First-principles data

We ran DFT-r2SCAN on YZnGe (P63/mmc) and found that its shear modulus G is 62 GPa and its Young's modulus is 150 GPa. We ran r2SCAN+rVV10 on trigonal Cu9Sc5Se12 (P31m, trigonal) and found that its shear modulus G is 32 GPa and its Young's modulus is 83 GPa. We ran r2SCAN+rVV10 on tetragonal Ba6SrBi3F8 (P4mm, tetragonal) and found that its shear modulus G is 20 GPa and its Young's modulus is 52 GPa. We ran DFT-r2SCAN on AlRhO3 (R3m) and found that its shear modulus G is 120 GPa and its Young's modulus is 309 GPa. We ran r2SCAN+U on tetragonal LiCuO2 (I41/amd, tetragonal) and found that its shear modulus G is 59 GPa and its Young's modulus is 146 GPa. When cubic CuBe4Si (F-43m, cubic) is calculated with DFT-PBEsol, the shear modulus G is 77 GPa and the Young's modulus is 191 GPa. When rhombohedral ScNbN2 (R-3m, rhombohedral) is calculated with DFT-PBEsol, the shear modulus G is 167 GPa and the Young's modulus is 417 GPa. When rhombohedral MgTi3N4 (R-3m, rhombohedral) is calculated with DFT-r2SCAN, the shear modulus G is 183 GPa and the Young's modulus is 443 GPa. We ran r2SCAN+U on monoclinic Ti3O4 (C2/m, monoclinic) and found that its shear modulus G is 81 GPa and its Young's modulus is 207 GPa. When tetragonal Ti10Ge5Si (I422, tetragonal) is calculated with DFT-r2SCAN, the shear modulus G is 81 GPa and the Young's modulus is 204 GPa. When hexagonal Ni2AsSe (P-6m2, hexagonal) is calculated with DFT-r2SCAN, the shear modulus G is 44 GPa and the Young's modulus is 118 GPa. We ran r2SCAN+U on rhombohedral Cu3AsO3 (R3c, rhombohedral) (NM calculation) and found that its shear modulus G is 5.5 GPa and its Young's modulus is 15.1 GPa. When hexagonal WSi2 (tungsten disilicide) (P63/mmc, hexagonal) is calculated with r2SCAN+D4, the shear modulus G is 78 GPa and the Young's modulus is 205 GPa. Experimentally, WSi2 (I4/mmm) has a shear modulus of 204 GPa. Experimentally, WSi2 (tetragonal, I4/mmm) has a Young's modulus of 438 GPa. We ran DFT-r2SCAN on triclinic HfZrO4 (HZO) (P-1, triclinic) and found that its shear modulus G is 98 GPa and its Young's modulus is 251 GPa. When BaRh3Ge2 (P6/mmm) is calculated with DFT-r2SCAN, the shear modulus G is 71 GPa and the Young's modulus is 182 GPa. We ran DFT-r2SCAN on monoclinic LiGaTiGeO6 (Cm, monoclinic) and found that its shear modulus G is 72 GPa and its Young's modulus is 189 GPa. We ran r2SCAN+rVV10 on triclinic Ga9As8N (P1, triclinic) and found that its shear modulus G is 50 GPa and its Young's modulus is 125 GPa. When hexagonal TaTcSi (P-62m, hexagonal) is calculated with DFT-r2SCAN, the shear modulus G is 123 GPa and the Young's modulus is 318 GPa. When cubic Li8Cu3ZnGe4 (P-43m, cubic) is calculated with r2SCAN+rVV10, the shear modulus G is 48 GPa and the Young's modulus is 115 GPa. When GdFeO3-type SRO is calculated with DFT-r2SCAN, the shear modulus G is 78 GPa and the Young's modulus is 205 GPa. Experimentally, it has a shear modulus of 60.1 GPa (sound velocities) and a Young's modulus of 161 GPa (sound velocities). We ran DFT-r2SCAN on hexagonal PdTl (P63/mmc, hexagonal) and found that its shear modulus G is 21 GPa and its Young's modulus is 59 GPa. We ran DFT-r2SCAN on monoclinic Zn(OH)2·H2O (Cc, monoclinic) and found that its shear modulus G is 16 GPa and its Young's modulus is 44 GPa. We ran DFT-r2SCAN on tetragonal TaB (tantalum monoboride) (I41/amd, tetragonal) and found that its shear modulus G is 216 GPa and its Young's modulus is 523 GPa. We ran r2SCAN+rVV10 on triclinic Hf7SiO16 (P1, triclinic) and found that its shear modulus G is 76 GPa and its Young's modulus is 201 GPa.